Simulation summary

At the PBE level, CaCrO3 in Pm-3m (at 2.5 GPa) shows a volume per atom of 10.8 Å3/atom. At the rigid-ion Morse (force field) level, rhombohedral barium titanate (+3% biaxial strain in the (0001) plane) (remark: doubtful) shows a volume per atom of 13.4 Å3/atom. Experimentally, unstrained BaTiO3 (R3m) has a volume of 12.84 Å³/atom (diffraction). According to PBE, tetragonal hafnium titanate (HfTiO₄) in I4₁/amd has a volume per atom of 10.2 Å3/atom. According to r2SCAN, CsGeBrI2 in P4/mmm has a volume per atom of 39.5 Å3/atom. According to r2SCAN, cubic Ga4 P1 Sb3 in P4̄3m has a volume per atom of 26.5 Å3/atom. According to PBE, monoclinic Ge4 Ni1 Pd2 Pt1 in Pm (-3% biaxial strain in the (001) plane) has a volume per atom of 15.6 Å3/atom. At the PBE level, monoclinic In1 N4 Sc3 in P2₁/m (+0.75% uniaxial strain along [100]) shows a volume per atom of 11.9 Å3/atom. According to LDA, monoclinic Sn1 Te3 Tl2 in C2/m (-2.4% biaxial strain in the (001) plane) has a volume per atom of 32.3 Å3/atom.